HSE gives C13H9CuN3O3S2 in P-1, no. 2 a calculated E_g of 2.6 eV.

r²SCAN gives barium sulphate in P21/c, no. 14 a S NQCC (absolute value) of 1.18 MHz and a maximum sulfur nuclear quadrupole resonance (NQR) frequency of 0.605 MHz. When BaSO4 (Pnma) is measured, the quadrupole coupling is 1.76 MHz (for S, for ³³S, by solid-state NMR).

r2SCAN+rVV10 shifted to the HSE06 gap predicts that PaNI in R-3m, no. 166 has a calculated optical absorption onset relative to E_g of 0.00 eV, a direct optical absorption onset E_onset at 10 μm⁻¹ of 0.78 eV, a coefficient of direct absorption for 589 nm light of 11 per μm and a maximum theoretical PV efficiency for a 0.5-micrometer-thick absorber (direct absorption only) of 24.2 %.

r²SCAN predicts that Ni6CuZn2 in C2/m, no. 12 has a plasma frequency of 4.47 eV, an RMS Fermi velocity of 3.47 ×10⁵ m/s, a ρ·λ of 11.3 ×10⁻¹⁶ Ω m², a minimum plasma frequency of 4.09 eV, a largest principal plasma frequency of 4.92 eV and a ρ_0λ along the best axis of 9.69 ×10⁻¹⁶ Ω m².